DFT (PBEsol) run on Ti2N2O [Cmc21], on the lattice of Ge2N2O finished: mean NN distance = 1.831 angstrom, average distance from the Ti site to its 4 nearest neighbors = 1.864 angstrom
DFT (PBEsol) run on AgGaSeTe [Fmmm], lattice fixed to that of InGaSeTe (remark: doubtful) finished: electronic DOS in a window of about ±0.2 eV centered on the Fermi energy = 0.035 states/eV per atom
r2SCAN+rVV10 run on WMoS2Te2 [P-6m2] (remark: doubtful) finished: Voigt–Reuss–Hill shear modulus = 36.89 GPa, Hill-averaged Young's modulus = 88.81 GPa, C11 = 189.3 GPa, C12 = 42.68 GPa, C13 = 10.81 GPa, C33 = 47.86 GPa
DFT (PBEsol) run on ordered GaAs0.5Sb0.5 [P-4m2], pressurized to 1 GPa finished: unit-cell parameter a = 4.161 angstrom, unit-cell parameter c = 11.69 angstrom, ρ_calc = 5.516 g cm⁻³, mean NN distance = 2.529 angstrom, shortest center-to-vertex distance in the Ga coordination polyhedron = 2.485 angstrom, largest Ga–ligand distance in the first coordination shell = 2.601 angstrom
MACE-MPA-0 (machine-learned potential) run on Zr2InBiTe2 [P-4m2] finished: formation energy from the elements = -0.56 eV atom⁻¹
PET-OMAD-S (machine-learned potential) run on hexagonal close-packed palladium finished: bulk modulus K = 196 GPa; vs experiment: Pd (fcc, Fm-3m): bulk modulus = 187 GPa
PW91 run on rock-salt YSe [Fm-3m] finished: electronic DOS in a window of about ±0.2 eV centered on the Fermi energy = 0.521 states/eV per atom, Fermi velocity averaged over the Fermi surface = 8.112 10⁵ m/s
DFT (PBEsol) run on Co5Pd [Amm2], (001)-plane biaxial strain: -1.5% finished: net magnetization = 1.42 μB per atom
DFT (PBE) run on PbZnTe2 [I4/mcm] finished: unit-cell parameter a = 8.042 angstrom, unit-cell parameter c = 7.146 angstrom, ρ_calc = 7.585 g cm⁻³, mean NN distance = 2.904 angstrom, shortest center-to-vertex distance in the Te coordination polyhedron = 2.722 angstrom, largest Te–ligand distance in the first coordination shell = 2.722 angstrom
PET-OMAD-S (machine-learned potential) run on wurtzite zinc monosulfide [P63mc] finished: bulk modulus K = 75 GPa; vs experiment: bulk modulus = 76.4 GPa (single crystal)
DFT (PBEsol) run on manganese(II) selenate [Cmcm], ferromagnetically ordered finished: unit-cell parameter a = 5.572 angstrom, lattice parameter b = 8.362 angstrom, unit-cell parameter c = 6.714 angstrom, ρ_calc = 4.202 g cm⁻³, mean NN distance = 1.737 angstrom; vs experiment: MnSeO4 (α, NiSO4 type, Cmcm): density = 4.175 g/cm³ (X-ray density)
DFT (LDA) run on Ti4SSe6Te [Pm] (remark: doubtful: it includes the strain energy of another functional's geometry) finished: formation energy from the elements = -1.01 eV atom⁻¹
DFT (PBEsol) run on TaNb3P4 [Pmm2], +1.2% biaxial strain in the (010) plane finished: E_strained − E_unstrained = 4.371 meV atom⁻¹, ⟨σ∥⟩ (tension positive) = 3.837 GPa
DFT (PBE) run on Cs2PtC2 [P-3m1], +3% uniaxial deformation along [0001] (remark: doubtful) finished: effective mass of electrons = 0.43 mₑ
DFT (PBEsol) run on InGa3Al3P7 [Cm] finished: hole conductivity effective mass (directional harmonic mean) = 0.286 mₑ
DFT (PBE) run on Ge5HfN8 [Pm] (remark: doubtful) finished: hole conductivity effective mass (directional harmonic mean) = 1.505 mₑ
PW91 run on Zr2CN [C2/m], +3.6% biaxial strain in the (001) plane finished: electronic DOS in a window of about ±0.2 eV centered on the Fermi energy = 0.281 states/eV per atom
BLYP run on HfNiGe5 [P4/mmm] finished: electronic DOS in a window of about ±0.2 eV centered on the Fermi energy = 0.573 states/eV per atom
DFT (PBE) run on TaTi4C5 [I4/mmm], +1.6% biaxial (100) strain at constant perpendicular cell length finished: calculated band gap = 0.00 eV
PBE+D4 run on Na2HgF4 [I4/mmm], pressurized to 2 GPa finished: hole conductivity effective mass (directional harmonic mean) = 0.806 mₑ
SevenNet-l3i5 (machine-learned potential) run on ZrWMo2N4 [P-3m1], (11-20)-plane biaxial strain: -0.5% finished: E_strained − E_unstrained = 0.781 meV atom⁻¹, ⟨σ∥⟩ (tension positive) = -2.287 GPa
DFT (PBEsol) run on TiWS2Se2, free-standing 2D crystal finished: electronic DOS in a window of about ±0.2 eV centered on the Fermi energy = 0.452 states/eV per atom
DFT (PBEsol) run on YScGa2N4 [I-4] finished: mean atomic volume = 13.5 A^3/atom
DFT (PBE) run on NbSiC2 [P3m1], -0.75% uniaxial deformation along [1-100] finished: electronic DOS in a window of about ±0.4 eV centered on the Fermi energy = 0.414 states/eV per atom
DFT (PBE) run on MgIr2Sn [Fm-3m], lattice fixed to that of MgNi2Sn finished: mean NN distance = 2.676 angstrom, average distance from the Ir site to its 8 nearest neighbors = 2.676 angstrom
SevenNet-0 (machine-learned potential) run on Ru5Ir [P-6m2] finished: mean atomic volume = 14.1 A^3/atom
DFT (r2SCAN) run on sodium rhenate(VII) [I41/a] finished: hole conductivity effective mass (directional harmonic mean) = 2.966 mₑ, Voigt–Reuss–Hill shear modulus = 16.03 GPa, Hill-averaged Young's modulus = 41.28 GPa, C11 = 56.64 GPa, C12 = 13.50 GPa
PBE+U run on Pb2Fe3O5 [P2/m] finished: formation energy from the elements = -1.35 eV atom⁻¹
DFT (r2SCAN) run on TiVO4 [P21/c], (001)-plane biaxial strain: -1% finished: net magnetization = 0.17 μB per atom
RPBE run on Ni2OTe [P3m1], lattice fixed to that of Mn2OTe finished: electronic DOS in a window of about ±0.2 eV centered on the Fermi energy = 1.140 states/eV per atom, Fermi velocity averaged over the Fermi surface = 1.784 10⁵ m/s, spin polarization near EF = -6.37 %, maximum local spin moment = 1.075 μ_B
hybrid DFT (HSE06) run on Ba2TiSnO6 [P4/mmm] finished: calculated band gap = 3.04 eV
DFT (LDA) run on Pt4GeSi3 [Pm], -3.6% biaxial strain in the (100) plane finished: electronic DOS in a window of about ±0.2 eV centered on the Fermi energy = 0.275 states/eV per atom, E_strained − E_unstrained = 33.09 meV atom⁻¹, ⟨σ∥⟩ (tension positive) = -9.329 GPa